NiHf2GeTe5 in Pm by r2SCAN+rVV10 => mean atomic volume 28 Å^3/atom
monoclinic InPaO₄ in C2/c, No. 15 by r²SCAN => mean atomic volume 13 Å^3/atom
monoclinic Sc₂CrMoN₅ in C2/m, No. 12 by r²SCAN => mean atomic volume 11 Å^3/atom
monoclinic ScRh₃O₆ in C2/m, No. 12 by r²SCAN => mean atomic volume 11 Å^3/atom
monoclinic Zr₃Pd₄As₄ in Pm, No. 6 by r²SCAN => mean atomic volume 18 Å^3/atom
monoclinic Sr₆C in C2/m, No. 12 by r²SCAN => mean atomic volume 47 Å^3/atom
Cu16Be3Al2 in Fm-3m by r²SCAN => mean atomic volume 11 Å^3/atom
orthorhombic InSb in Pmma, No. 51 by r2SCAN+rVV10 => mean atomic volume 36 Å^3/atom [measured: InSb (F-43m): volume 33.85 Å³/atom (diffraction)]
hexagonal FeGaRh₂O₆ in P6̄m2, No. 187 by r2SCAN+U => mean atomic volume 11 Å^3/atom
LaFe2Ge2 in I4/mmm by GGA-PBEsol => mean atomic volume 17 Å^3/atom
tetragonal Nb₂VO₇ in P4/mmm, No. 123 by r2SCAN+U+rVV10 => mean atomic volume 13 Å^3/atom
tetragonal InAlSnO₄ in P4/nmm, No. 129 by r2SCAN+rVV10 => mean atomic volume 15 Å^3/atom
orthorhombic SrLa₂MnO₆ in Cmcm, No. 63 by r2SCAN+U => mean atomic volume 15 Å^3/atom
orthorhombic Ti₂Pt₃Ag in Pmm2, No. 25 by r²SCAN => mean atomic volume 16 Å^3/atom
TiSn3Sb5 in Pm by r2SCAN+rVV10 => mean atomic volume 27 Å^3/atom
Mg3Fe4Pd6ZnAl6 in P4/mmm by r²SCAN => mean atomic volume 14 Å^3/atom